How well do first-principles methods describe Cs3Bi7Se12 (Cm)?

### Volume
| source | value | notes |
|---|---|---|
| DFT-PBEsol | 32.51 Å³/atom | calculated |
| PET-OMat-S+D3(BJ) (machine-learned potential) | 32.81 Å³/atom | calculated |
| r2SCAN+rVV10 | 32.98 Å³/atom | calculated |
| DFT-r2SCAN | 33.86 Å³/atom | calculated |
| measured | 33.29 Å³/atom | 293 K, diffraction |